Calculated properties

| Crystal | Space group | System | Functional | Remark | Result | measured |
|---|---|---|---|---|---|---|
| TaMo3S7Se | P3m1 | - | r2SCAN+rVV10 | - | density of states within about 0.4 eV of the Fermi level 0.188 states/eV per atom | - |
| Pt9Ti2Zr | P-3m1 | - | WC | doubtful: it includes the strain energy of another functional's geometry | energy of mixing from TiPt3 and ZrPt3 in the Pm-3m structure 9.669 meV/atom | - |
| 1T-HfS2 | P-3m1 | substitutional iridium on the hafnium site (IrHf), 1 of 9 replaced | r2SCAN | doubtful: it includes the strain energy of another functional's geometry | substitution energy 5.38 eV | - |
| Sc4InAlN6 | P3m1 | Sn substituting for In, 1 in 4 | PBEsol | doubtful | substitution energy 0.05 eV | - |
| TiNi2Al5 | I4/mmm | - | v2-sregTM | - | density of states within about 0.4 eV of the Fermi level 0.324 states/eV per atom | - |
| S4Sb6Te5 | C2/m | sheet, 1-layer | rVV10 | - | formation energy -0.10 eV per atom | - |
| ilmenite-type O3SnZn | R-3 | - | evGW@r2SCAN | - | computed widest gap near the Fermi level 3.892 eV; computed gap between filled and empty levels 3.892 eV | optical gap = 3.7 eV (at an unstated temperature, by optical absorption) |
| Br4RbSTa | C2 | - | r2SCAN+D3(BJ) | - | computed widest gap near the Fermi level 2.293 eV; computed gap between filled and empty levels 2.293 eV | - |
| InGa3N3As | Cm | (010) surface, 3.5 Å film | HISS | - | computed smallest direct gap 3.470 eV | - |
| CoZnSb | F-43m | neutral Sb interstitial, 24-atom cell | LDA | - | density of states within about 0.4 eV of the Fermi level 0.634 states/eV per atom | - |
| Br6FeZr | C2/m | substitutional sulfur on the bromine site (SBr) (site 2 of 2), 1 of 24 replaced | optB88-vdW+U | - | net spin moment of the cell 0.999 μB | - |
| AgAu2Ge | Cmcm | - | r2SCAN-L | doubtful: it includes the strain energy of another functional's geometry | formation energy 0.12 eV per atom | - |